{"compound": "LaGe₅", "space_group": "Immm, orthorhombic", "system": "neutral point defect V_La, 24-atom cell, Ge-rich growth conditions", "method": "HSE06", "remark": "doubtful: it includes the strain energy of another functional's geometry", "defect formation energy [eV]": 2.99}
{"compound": "Zr4RhCo", "space_group": "I422", "system": "Hf substituting for Zr, 1 in 16", "method": "r2SCAN", "energy of substitution [eV]": -0.02}
{"compound": "Sr3Ag9In2", "space_group": "C2/m", "system": "Mg substituting for In, 1 in 4", "method": "PBEsol", "energy of substitution [eV]": 0.02}
{"compound": "SrHOCl", "space_group": "P6₃mc, hexagonal", "method": "r²SCAN+D4", "calculated Eg (direct) [eV]": 5.697}
{"compound": "MgCd₃Zn₂S₆", "space_group": "P31m, trigonal", "system": "(101̄0)-oriented surface, 17.9 Å slab", "method": "r²SCAN+D4", "IP [eV]": 6.35}
{"compound": "Fe₅O₈", "space_group": "C2/m, monoclinic", "system": "(110)-oriented surface, 14.3 Å slab", "method": "r²SCAN+rVV10", "work function [eV]": 5.71}
{"compound": "RbAgH₂Br₄", "space_group": "I222, orthorhombic", "system": "(010)-oriented surface, 8.1 Å slab", "method": "HISS", "calculated energy gap [eV]": 5.15}
{"compound": "ZrSe₂ (zirconium diselenide)", "space_group": "P6̄m2, hexagonal", "system": "two-dimensional (2D) nanosheet, 1 layer thick", "method": "r²SCAN+D3(BJ)", "IP [eV]": 6.64, "lab value": "ZrSe2 (P-3m1): ionisation energy = 6.12 eV (single crystal, (001) face, photoemission)"}
{"compound": "Sn₃Ge₂", "space_group": "Cm, monoclinic", "system": "point defect As_Ge (next to 3 Ge and 1 Sn), 1 out of 12", "method": "r2SCAN", "energy of substitution [eV]": 0.23}
{"compound": "Sc₄BiSe₃", "space_group": "Pmmm, orthorhombic", "system": "neutral point defect Hᵢ, 32 atoms per supercell, pure elements as reference", "method": "r2SCAN", "defect formation energy [eV]": 0.20}
{"compound": "cinnabar-type mercury selenide", "system": "point defect Bi_Hg, 1 out of 12", "method": "PBEsol", "calculated largest Eg near the Fermi energy [eV]": 0.343, "calculated energy gap between occupied and unoccupied states [eV]": 0.000, "lab value": "undoped HgSe (F-43m): band gap = 0.0 eV (zero-gap material)"}
{"compound": "Ba₂YMoO₆", "space_group": "Fm3̄m, cubic", "system": "(110)-oriented surface, 11.8 Å slab", "method": "r2SCAN", "surface energy γ [J m⁻²]": 1.35}
{"compound": "HfZr₃N₂", "space_group": "P3̄m1, trigonal", "system": "neutral point defect Zr_Hf, 36 atoms per supercell, pure elements as reference", "method": "PET-OMAD-S (machine-learned potential)", "defect formation energy [eV]": -0.02}
{"compound": "Sr₃Co₂RhIr₃Ge₆", "space_group": "F222, orthorhombic", "method": "r2SCAN", "density of states within about 0.4 eV of the Fermi energy [states/eV per atom]": 0.347, "SrRhIrGe₂–SrCoIrGe₂ mixing energy (I4̄m2 endmembers as reference) [meV/atom]": -1.527}
{"compound": "MgHgZnS₃", "space_group": "Imm2, orthorhombic", "system": "(010)-oriented surface, 6.0 Å slab", "method": "HSE06", "IP [eV]": 6.21}
{"compound": "InGa₄As₄Sb", "space_group": "Cm, monoclinic", "method": "LDA", "calculated energy gap between occupied and unoccupied states [eV]": 0.055}
{"compound": "Ba3Au4", "space_group": "R-3", "system": "neutral Au vacancy (site 3 of 3), 28-atom cell", "method": "r2SCAN", "average outward movement of the atoms coordinating the defect site [Å]": 0.039, "largest atomic shift in the host crystal [Å]": 0.438}
{"compound": "Ba₂Cd₂Se₃SO₁₆", "space_group": "P1, triclinic", "method": "r2SCAN", "BaCdS₂O₈–BaCdSe₂O₈ mixing energy (R3̄ endmembers as reference) [meV/atom]": 1.881}
{"compound": "Ag5Al", "space_group": "P4/mmm", "system": "neutral Al interstitial, 24-atom cell", "method": "AM05", "density of states within about 0.4 eV of the Fermi energy [states/eV per atom]": 0.243}
{"compound": "MgY₂Se₃", "space_group": "I4/mmm, tetragonal", "method": "PET-OMat-S (machine-learned potential)", "formation energy per atom [eV per atom]": -1.58}
{"compound": "Hf2SnS4Se2", "space_group": "P3m1", "system": "neutral Sn-on-Hf antisite (next to 3 S and 3 Se), 36-atom cell", "method": "HSE06+D3(BJ)", "calculated largest Eg near the Fermi energy [eV]": 0.391, "calculated energy gap between occupied and unoccupied states [eV]": 0.391}
{"compound": "Zr2Nb2CN", "space_group": "P4mm", "method": "r²SCAN+D3(BJ)-ATM+SOC", "density of states within about 0.4 eV of the Fermi energy [states/eV per atom]": 0.652}
{"compound": "La₂Pd₄GeAs₃", "space_group": "P4̄m2, tetragonal", "system": "neutral point defect Asᵢ, 30 atoms per supercell", "method": "r2SCAN", "density of states within about 0.4 eV of the Fermi energy [states/eV per atom]": 0.389}
{"compound": "chalcopyrite copper aluminum disulfide", "space_group": "I4̄2d, tetragonal", "system": "vanadium at the Al position, 1 out of 8", "method": "PBEsol", "net μ_spin per cell [μ_B]": 2, "highest spin magnetic moment among all atomic sites [μ_B]": 1.677}
{"compound": "V2MoAl", "space_group": "P42/mmc", "method": "PBEsol", "density of states within about 0.4 eV of the Fermi energy [states/eV per atom]": 1.193}
{"compound": "Mg4Pd2Ag3", "space_group": "P-3m1", "method": "PBEsol", "frequency of the lowest Γ-point optical mode (negative values denote imaginary frequencies) [cm⁻¹]": 62.06}
{"compound": "CuV₂O₆ (copper metavanadate)", "space_group": "P1̄, triclinic", "method": "PBEsol+SOC", "highest spin magnetic moment among all atomic sites [μ_B]": 0.543, "maximum on-site orbital magnetic moment (absolute value) [μ_B]": 0.040, "lab value": "ordered moment = 0.7 μB (triclinic, for Cu, 0 K, powder neutron diffraction with NMR extrapolation)"}
{"compound": "Sr2La2O5", "space_group": "Cmce", "system": "(001) surface, 13.6 Å film", "method": "HSE06", "EA [eV]": 1.06}
{"compound": "zinc-blende gallium phosphide", "system": "point defect Bi_P, 1 out of 16", "method": "LDA", "remark": "doubtful: it includes the strain energy of another functional's geometry", "energy of substitution [eV]": 1.56}
{"compound": "TiIrAl₂", "system": "thin (100)-oriented layer, ca. 8 Å thick, outermost aluminum exchanged for germanium", "method": "HSE06", "calculated energy gap [eV]": 0.00}
{"compound": "TiMo2Al2", "space_group": "P4/mbm", "system": "(100) surface, 13.5 Å film", "method": "r²SCAN+SOC", "density of states within about 0.2 eV of the Fermi energy [states/eV per atom]": 0.569}
{"compound": "CsBeF3", "space_group": "P212121", "method": "LDA", "calculated Eg (direct) [eV]": 6.620}